Simulation summary

compound	space group	case	method	remark	result	measured
NiMoAs2	P63/mmc, hexagonal	-	rSCAN	doubtful: it includes the strain energy of another functional's geometry	formation enthalpy -0.33 eV/atom	-
Ti2Co4IrPt	P4/mmm, tetragonal	1 + 1 superlattice	RPA@PBEsol	doubtful: it includes the strain energy of another functional's geometry	formation enthalpy -0.40 eV/atom	-
CaMg2S3	P-3m1, trigonal	-	r²SCAN	-	formation enthalpy -1.91 eV/atom	-
LuOBr	-	sheet, two layers, parallel, Br over Lu	rVV10	-	EA 3.51 eV	-
KRbGd2Se2S2	P2/m, monoclinic	1 + 1 superlattice	PBEsol	-	magnetic moment 1.75 μB per atom	-
AgGa3P2Se2	P-4m2, tetragonal	-	r²SCAN	-	electron effective mass m* 0.11 m0	-
2H delafossite AuAlO2	-	-	r²SCAN	-	mass per unit volume 9.794 g/cc; mean nearest-neighbor separation 2.101 Å; a-axis length 2.841 Å; lattice parameter c 12.41 Å; mean Au–neighbor distance (12 nearest neighbors) 2.768 Å	-
SrCuO2	Cmcm	-	WC	doubtful: it includes the strain energy of another functional's geometry	formation enthalpy -1.92 eV/atom	-
Mg2Sn2SbPAs2	P1	1 + 1 superlattice	SCAN	doubtful: it includes the strain energy of another functional's geometry	formation enthalpy -0.30 eV/atom	-
Zr3N	R-3c, rhombohedral	-	SevenNet-l3i5 (machine-learned potential)	-	elastic modulus C44 47.73 GPa; ω_max(Γ) of the simulation cell 395.5 cm^-1; Poisson's ratio (Voigt–Reuss–Hill average) 0.346; longitudinal sound velocity v_l (polycrystalline) 5.539 km/s; transverse elastic wave velocity in the polycrystal 2.691 km/s; Debye characteristic temperature from elastic data 340.5 K	-
omega-phase titanium	-	-	PET-OMAD-S (machine-learned potential)	-	average volume per atom 16.5 Å³/atom	Ti (P63/mmc): volume 17.66 Å³/atom (diffraction)
Sr2Fe2BiAsN	Cm	1 + 1 superlattice	r²SCAN	not the ground state; doubtful	bulk modulus B_0 61 GPa	-